[r²SCANh] CeTl2P2S7 [P21/c, no. 14]: heat of formation = -1.0 eV per atom
[AM05] α-iron orthosilicate: atomic volume = 10 Å³/atom [experimental value: volume = 10.98 Å³/atom (diffraction)]
[rVV10] Li2ZnGe [F-43m]: atomic volume = 15 Å³/atom [experimental value: volume = 14.28 Å³/atom (diffraction)]
[r²SCAN+D3] braunite Mn7SiO12 (remark: D3 may have made this false): length of lattice vector a = 9.466 Å, lattice parameter c = 18.697 Å [experimental value: a = 9.44, c = 18.76 Å (braunite)]
[rev-vdW-DF2] Ni (nickel) [Fm-3m, no. 225]: spin contribution to the Ni magnetic moment = 0.64 Bohr magnetons [experimental value: ordered moment = 0.6 μB (fcc, for Ni, 0 K, neutron diffraction)]
[HSEsol] Hg3Cs2S4 [Ibam, no. 72]: theoretical bandgap = 2.8 eV [experimental value: band gap = 2.81 eV (direct)]
[r²SCANh] MnPS3 (manganese phosphorus trisulfide) [C2/m, no. 12]: atomic volume = 22 Å³/atom
[r²SCAN0] orthorhombic perovskite strontium hafnate [Pnma, no. 62]: atomic volume = 14 Å³/atom